trigonal BaAlSiH (P3m1); PBEsol (remark: without LO-TO splitting); top optical phonon: 1233 cm⁻¹
Y2CrMnO6 (P-6m2); r2SCAN (remark: doubtful: it includes the strain energy of another functional's geometry); energy of formation: -3.04 eV per atom
α-cristobalite SiO2 (P41212), -0.5% uniaxial strain along [001]; Vashishta (force field) (remark: without LO-TO splitting); top optical phonon: 593 cm⁻¹ [experiment: unstrained SiO2 (P41212): highest zone-centre phonon 1196 cm⁻¹ (powder, infrared spectroscopy)]
trigonal TaWTi2N4 (P3m1), uniaxial strain ε = +2.4% along [0001]; PBEsol; density of states within about 0.4 eV of the Fermi level: 0.402 states/eV per atom; energy relative to the unstrained cell: 10.60 meV/atom; uniaxial stress, positive in tension: 15.00 GPa
InPb (Pm-3m), on the lattice of LiPb; PBEsol; density of states within about 0.2 eV of the Fermi level: 0.430 states/eV per atom; mean Fermi velocity: 14.58 10⁵ m/s; elastic constant C11: 127.3 GPa; elastic constant C12: 147.0 GPa; elastic constant C44: 49.73 GPa
HgSiSb2 (R3m); PET-OMAD-S (machine-learned potential); lowest optical phonon at the zone centre (negative if imaginary): 31.76 cm⁻¹
rhombohedral RuFe3Si4 (R3); PBEsol; elastic constant C44: 129.1 GPa
monoclinic SrLaFe4O7 (C2); PBE+U; lattice constant a: 8.873 Å; lattice constant b: 9.366 Å; lattice constant c: 6.309 Å; β of the conventional cell: 133.3 °
B20 MnSi; PBEsol; lattice constant a: 4.470 Å; density: 6.173 g/cm³; mean distance to the nearest neighbour: 2.258 Å; shortest distance from Mn to its first shell of neighbours: 2.258 Å; longest distance from Mn to its first shell of neighbours: 2.742 Å [experiment: a = 4.56 Å, density 5.9 g/cm³ (288 K)]
orthorhombic MgZnO2 (Pmn21), (001) plane strained biaxially by -0.8%; PBE; lattice constant a: 3.276 Å; lattice constant b: 5.628 Å; lattice constant c: 5.283 Å; density: 4.149 g/cm³; mean distance to the nearest neighbour: 1.983 Å; shortest distance from Mg to its first shell of neighbours: 1.978 Å
orthorhombic Au4SSe (Amm2); HSE03; theoretical band gap: 0.90 eV
BP (P-6m2); PBEsol; density: 3.403 g/cm³; mean distance to the nearest neighbour: 2.171 Å; lattice constant a: 2.994 Å; lattice constant c: 2.626 Å; shortest distance from B to another atom: 2.171 Å [experiment: BP (F-43m): density 2.9 g/cm³]
TiPdPt2Si3Ge (Pm), -2.25% uniaxial strain along [001], other dimensions held; PBEsol; density of states within about 0.2 eV of the Fermi level: 0.522 states/eV per atom; energy relative to the unstrained cell: 6.141 meV/atom; uniaxial stress, positive in tension: -5.663 GPa
cubic CoAg2 (Fm-3m); EAM (force field); elastic constant C11: 122.5 GPa; elastic constant C12: 93.18 GPa; elastic constant C44: -1.18 GPa
monoclinic Ga4As3P (Cm), -3% biaxial strain in (001), no Poisson relaxation; LDA; mean electron mass: 0.15 electron masses [experiment: GaP0.25As0.75 (alloy, F-43m): electron mass 0.15 m_e (5.7e+18 carriers per cm³, 300 K, n-type, reflectivity and Faraday rotation)]
monoclinic Fe3P2O10 (C2/m); BLYP; density of states within about 0.4 eV of the Fermi level: 0.311 states/eV per atom; spin polarisation near the Fermi level: -32.24 %; largest spin moment on one atom: 3.803 μB
orthorhombic K2Ta2P3Cl3 (Amm2); WC; energy of formation: -0.71 eV per atom
BaPbN2C2S2Cl2 (Pm), -0.8% uniaxial strain along [010]; PBEsol; lattice constant a: 5.734 Å; lattice constant b: 4.388 Å; lattice constant c: 8.599 Å; density: 4.138 g/cm³; mean distance to the nearest neighbour: 1.955 Å; shortest distance from S to its first shell of neighbours: 1.622 Å
monoclinic FeCo2Te4 (C2/m); PBE (remark: doubtful); energy of formation: -0.12 eV per atom
tetragonal Fe2CoIn (P4/mmm); PBE; net moment: 1.56 μB per atom
hexagonal MoVS2Se2 (P-6m2); PBE+D3(BJ); density of states within about 0.2 eV of the Fermi level: 0.426 states/eV per atom; spin polarisation near the Fermi level: -44.62 %; largest spin moment on one atom: 0.629 μB
wurtzite ZnTe (P63mc); LDA; volume: 27.3 Å³ per atom [experiment: volume 27.59 Å³/atom (diffraction)]
monoclinic Sc3Ga2N5 (C2/m); PBE; volume: 10.9 Å³ per atom
WP (P-6m2), +1.5% biaxial strain in the (0001) plane; PBEsol; density of states within about 0.2 eV of the Fermi level: 0.415 states/eV per atom; mean Fermi velocity: 6.396 10⁵ m/s; energy relative to the unstrained cell: 7.924 meV/atom; mean in-plane stress, positive in tension: 5.801 GPa